MgMn4O8 in F-43m, #216 by DFT-LDA (remark: doubtful: it includes the strain energy of another functional's geometry) → energy of formation -2.1 eV per atom
BiSbTe3, two-dimensional structure, -3% biaxial strain in its plane by PBE+D3(BJ) → ionization potential 4.7 eV
NbVN2 in P3m1, #156, +0.5% biaxial strain in the (0001) plane by PET-OMAD-S (machine-learned potential) → energy relative to the unstrained cell 0.917 meV/atom, mean in-plane stress, positive in tension 3.025 GPa
cinnabar (HgS) in P3221 by PBE+D3(BJ) → mean electron mass 0.76 electron masses [experimental value: HgS (zinc blende, F-43m): electron mass = 0.05 m_e]
copper by DFT-LDA → volume 11 Å³ per atom [experimental value: volume = 11.81 Å³/atom (diffraction)]
A15 Mo3Ge by r2SCAN meta-GGA → density 9.928 g/cm³, mean distance to the nearest neighbour 2.543 Å, lattice constant a 4.940 Å, mean distance from the Ge site to its 12 nearest neighbours 2.762 Å [experimental value: density = 9.7 g/cm³ (cubic), a = 4.933 Å (A15)]
ordered Rb0.5Na0.5O4Br in R3m, #160, on the lattice of RbNaO8Cl2 by PBE+D3(BJ) → mean distance to the nearest neighbour 1.858 Å, mean distance from the Br site to its 4 nearest neighbours 1.650 Å
rock salt zinc oxide in Fm-3m, #225, +2% uniaxial strain along [110] by rigid-ion Morse (force field) (remark: without LO-TO splitting) → top optical phonon 358 cm⁻¹ [experimental value: unstrained ZnO (P63mc): highest zone-centre phonon = 551.7 cm⁻¹ (single crystal, 10 K, inelastic neutron scattering)]
NbWAl10 in P312, #149, +1.5% biaxial strain in the (0001) plane, other dimensions held by DFT (PBEsol) (remark: doubtful) → density of states within about 0.4 eV of the Fermi level 0.315 states/eV per atom
Hf2NiCu in Amm2, +1.6% biaxial strain in the (010) plane, other dimensions held by WC (remark: doubtful: the average over energy may be far from the value at the Fermi level itself, and can even change the other way) → density of states within about 0.2 eV of the Fermi level 0.981 states/eV per atom
ordered Sn0.25Ge0.75Se0.75Te0.25 in Pm, #6, +1.5% uniaxial strain along [010] by HSE06@PBE → computed smallest direct gap 0.985 eV
palladium by PET-OMat-S (machine-learned potential) → longitudinal speed of sound in a polycrystal 4.242 km/s, transverse speed of sound in a polycrystal 1.772 km/s, elastic Debye temperature 240.2 K [experimental value: longitudinal speed of sound = 4540 m/s (fcc, 293 K), transverse speed of sound = 1900 m/s, or 1.9 km/s (fcc), Debye temperature = 274 K (bulk value)]
In2GaP3 in I-4m2 by HSE06@PBE → computed band gap 1.6 eV
WRh in P-6m2, #187 by vdW-DF-C09 → density of states within about 0.2 eV of the Fermi level 0.848 states/eV per atom, mean Fermi velocity 4.903 10⁵ m/s, shear modulus (Hill average) 115.8 GPa, Young's modulus (Hill average) 309.9 GPa, elastic constant C11 444.1 GPa, elastic constant C12 294.5 GPa
K2PbSnCl6 in P4/mmm, #123 by DFT (PBE) → computed band gap 1.4 eV
BaSrTi2O6 in P4/mmm by GLLB-SC (remark: doubtful) → hole mass (harmonic mean over directions) 1.136 m_e
LiAlBr4, sheet by DFT (PBE) → mean in-plane Young's modulus of the sheet 25.35 N/m
Ni4PtGe in P-6m2, #187 by MACE-MPA-0 (machine-learned potential) → shear modulus (Hill average) 33.02 GPa, Young's modulus (Hill average) 93.63 GPa, elastic constant C11 269.1 GPa, elastic constant C12 213.2 GPa, elastic constant C13 104.9 GPa, elastic constant C33 326.2 GPa
hexagonal lanthanum chloride, -0.8% biaxial strain in the (0001) plane by DFT (PBEsol) → volume 26 Å³ per atom
CsMoF3 in Pm-3m, #221, on the lattice of CsMnF3 by DFT (PBEsol) → net moment 0.0 μB per atom
CsCu2Br3 in Cmcm, #63 by DFT (PBEsol) → mean electron mass 0.31 electron masses
indium monoselenide, two-dimensional structure by PBE0@PBE → computed band gap 2.9 eV
ordered W0.5Mo0.5S1.5Se0.5 in P3m1, #156 by optB88-vdW → volume 19 Å³ per atom
TiZr2Ta5Si4 in Cmm2, #35, -3% uniaxial strain along [010] by r2SCAN meta-GGA (remark: doubtful) → energy relative to the unstrained cell 14.72 meV/atom
ScLaTiAlO6 in R3, #146 by r2SCAN meta-GGA → density of states within about 0.2 eV of the Fermi level 0.519 states/eV per atom, spin polarisation near the Fermi level 100 %, largest spin moment on one atom 0.814 μB
LaAgO2 in R-3m, #166, at 5 GPa by DFT (PBEsol) (remark: doubtful) → birefringence (extraordinary less ordinary index) -0.099
Fe3Co4Ni2Ge3 in P-3m1, #164, on the lattice of Fe3Co4Ni2Si3 by DFT-LDA → density of states within about 0.4 eV of the Fermi level 1.087 states/eV per atom, spin polarisation near the Fermi level -53.96 %, largest spin moment on one atom 2.601 μB
Ge3Si2C in P3m1, #156, -1% biaxial strain in the (0001) plane by revPBE → density of states within about 0.2 eV of the Fermi level 0.085 states/eV per atom
LaYAl2O6 in R32, +1% biaxial strain in the (0001) plane by GW (G0W0 from PBEsol) → computed smallest direct gap 7.036 eV
ordered InAs0.5P0.5 in P-4m2, #115, +2% uniaxial strain along [001], other dimensions held by DFT (PBE) → energy relative to the unstrained cell 2.725 meV/atom, uniaxial stress, positive in tension 1.538 GPa
silver metagermanate in Cmc21, #36 by SevenNet-l3i5 (machine-learned potential) → lowest optical phonon at the zone centre (negative if imaginary) 30.80 cm⁻¹
PtPdSi2 in Pmn21, #31, -1.5% uniaxial strain along [010] by DFT (PBE) → density of states within about 0.2 eV of the Fermi level 0.238 states/eV per atom